Formula, Symmetry, Functional, Remark, Cell volume per atom [Å3/atom], experiment
H6 Mn1 Na2, "Fm-3m, no. 225", r2SCAN, -, 10.8, -
Ag2 Ba2 Ca3, "C2/m, no. 12", PET-MAD-S 1.6 (machine-learned potential), doubtful: it relaxed to a cell whose proportions differ from the given one's by over 8%, 37.8, -
ZrTi2Fe2Cu, I4mm, r2SCAN, -, 14.3, -
Ge1 O6 Sc1 Ta1, "P42nm, no. 102", HSE06, -, 10.9, -
Au3 Cu1, "P63/mmc, no. 194", EAM (force field), -, 15.3, Au3 Cu1 (Pm-3m): volume = 17.07 Å³/atom (diffraction)
Zr4Ag3AuZn8, Imm2, r2SCAN, -, 17.0, -
IrO2, P42/mnm, r²SCAN+rVV10, -, 10.5, volume = 10.68 Å³/atom (diffraction)
Cu3 Ni1 Se4, "P-43m, no. 215", AM05, -, 19.4, -
As1 B2 N1, "C2, no. 5", r²SCAN+D3(BJ), -, 14.4, -
Ni1 Pt1 Rh6, "Cmmm, no. 65", HSE06, doubtful, 13.6, -
Hg3InGa2Te3I3, P31m, HSE06+D3(BJ), -, 32.7, -
Mn2 P4 Sc2 Ti3 Zr1, "Cm, no. 8", SevenNet-l3i5 (machine-learned potential), -, 15.3, -